Calculated properties

When Si0.5Ge0.5 (alloy, amorphous) is measured, the optical gap is 1.43 eV (film, hydrogenated a-Si,Ge:H, about 50 at.% Ge, magnetron sputtered, Tauc plot).
Q: What does DFT-PBE give for SiGe in Pm (-1.6% uniaxial strain along [010])?
A: The calculated band gap is 0.17 eV.

Task: estimate the rev-vdW-DF2 result for VPtSe2Te2 in P2/m.
Answer: calculated band gap 0.00 eV

Task: estimate the DFT (r2SCAN) result for monoclinic PtPd3Ge2Si2 in Pm, #6 (+6.75% shear, axes [010] and [001]).
Answer: calculated band gap 0.00 eV

Task: estimate the HSE06@PBE result for rhombohedral Mg2AsBr in R3m, #160 (under an applied pressure of 2 GPa).
Answer: calculated band gap 0.88 eV

Measurements on Ru2Ge3 (P-4c2) find a band gap of 0.34 eV (tetragonal high-temperature phase, high-temperature phase, gap derived from resistivity, resistivity vs temperature).
Task: estimate the PBE0@PBE result for high-temperature Ru2Ge3.
Answer: calculated band gap 1.43 eV

Q: What does PBEsol0 give for rhombohedral Li2TiMoO6 in R-3, #148 (at the lattice parameters of Li2HfMoO6)?
A: The calculated band gap is 3.45 eV.

Task: estimate the DFT-PBE result for hexagonal Ru3Rh in P-6m2, #187 (under biaxial strain of -1.5% in the (0001) plane).
Answer: calculated band gap 0.00 eV

Q: What does DFT-PBE give for orthorhombic Y3Sc5N8 in Cmm2, #35?
A: The calculated band gap is 0.00 eV.

As measured, CdS (P63mc) has a band gap of 2.42 eV (hexagonal).
Q: What does hybrid DFT (HSE06) give for hexagonal CdS?
A: The calculated band gap is 2.15 eV.

In the lab, unstrained MgSiO3 (enstatite, Pbca) shows a band gap of 8.8 eV (300 K, normal-incidence specular reflectance).
Task: estimate the DFT-PBE result for high-temperature clinoenstatite (MgSiO3) (under biaxial strain of -3% in the (001) plane).
Answer: calculated band gap 4.78 eV

Q: What does DFT-PBEsol give for monoclinic TiSi2O6 in C2/c, #15?
A: The calculated band gap is 3.39 eV.

Q: What does PBEsol+D3(BJ) give for rhombohedral HgZnTe2 in R3m, #160 (under biaxial strain of +2.4% in the (0001) plane)?
A: The calculated band gap is 0.00 eV.

Task: estimate the DFT (LDA) result for orthorhombic Al3GaSb2As2 in Cmm2, #35 (under biaxial strain of +2.4% in the (001) plane).
Answer: calculated band gap 0.32 eV

Task: estimate the DFT-PBEsol result for D022 NbPd3 (under biaxial strain of +1.2% in the (100) plane).
Answer: calculated band gap 0.00 eV

When HfO2 (phase not stated) at ambient pressure is measured, the band gap is 5.6 eV.
Q: What does LDA (VWN) give for t-HfO2 (under an applied pressure of 5 GPa)?
A: The calculated band gap is 4.46 eV.

When SiO2 (phase not stated) is measured, the band gap is 9.0 eV (indirect).
Q: What does DFT-PBEsol give for orthorhombic tridymite (SiO2) in C2221, #20?
A: The calculated band gap is 5.60 eV.

Task: estimate the DFT-PBE result for HfGeO4 in P-4m2.
Answer: calculated band gap 0.98 eV

Q: What does HSE06@PBE give for Cs2Au2I3Cl3 in Fmm2 (+2.4% uniaxial strain along [001]) (remark: doubtful: the k-points may have missed a band edge, or a crossing of bands)?
A: The calculated band gap is 0.99 eV.

Q: What does HSE06@PBE give for orthorhombic BaSrF2Cl2 in Imma, #74 (+0.75% strain applied along the [001] axis)?
A: The calculated band gap is 7.09 eV.

Task: estimate the DFT-PBEsol result for a sheet of CrOBr.
Answer: calculated band gap 0.42 eV

In the lab, Mo5B2Si (Mo5B2Si type (T2 phase), I4/mcm) at ambient pressure shows a band gap of 0 eV (a metal, no gap).
Task: estimate the DFT (r2SCAN) result for Mo5B2Si in I4/mcm (at 5 GPa).
Answer: calculated band gap 0.00 eV

Q: What does WC give for Cu2AgSn in Fm-3m?
A: The calculated band gap is 0.00 eV.

In the lab, TiO2 (anatase, I41/amd) shows a band gap of 3.2 eV (bulk).
Q: What does TPSS give for hexagonal TiO2 in P6222, #180?
A: The calculated band gap is 3.66 eV.

In the lab, unstrained KTa0.5Nb0.5O3 (alloy) shows a band gap of 3.6 eV.
Task: estimate the HSE06@PBE result for tetragonal K2TaNbO6 in P4mm, #99 (under biaxial strain of -2% in the (001) plane).
Answer: calculated band gap 3.63 eV

Q: What does DFT-PBEsol give for tetragonal Ba3Sn2TiO9 in P4/mmm, #123 (under biaxial strain of +1.6% in the (100) plane, other dimensions fixed)?
A: The calculated band gap is 1.18 eV.

As measured, WSe2 (P63/mmc) has a band gap of 1.32 eV (layered bulk crystal, scanning tunnelling spectroscopy).
Task: estimate the GFN1-xTB (tight binding) result for 2H-WSe2.
Answer: calculated band gap 1.35 eV

Q: What does PBE0@PBE give for BaCaZr2O6 in P4/mmm?
A: The calculated band gap is 5.85 eV.

Q: What does DFT-PBEsol give for trigonal Pt2GaAl2 in P3m1, #156 (at the lattice parameters of Ni2GaAl2)?
A: The calculated band gap is 0.00 eV.

Q: What does HSE06@PBE give for monoclinic SnGeTe2 in P21/m, #11?
A: The calculated band gap is 0.40 eV.

When PtS (tetragonal, B17, P42/mmc) is measured, the band gap is 0.64 eV (polycrystal, thermal gap, p-type).
Q: What does DFT-PBEsol give for tetragonal PtS (under biaxial strain of +1.5% in the (001) plane, other dimensions fixed) (remark: doubtful)?
A: The calculated band gap is 0.44 eV.

Task: estimate the DFT-PBEsol result for Mg4ReN4 in P-43m (-1.5% biaxial strain in the (001) plane).
Answer: calculated band gap 0.00 eV

Q: What does DFT-PBEsol give for monoclinic CdZn2O3 in Cm, #8 (+1% strain applied along the [010] axis)?
A: The calculated band gap is 0.15 eV.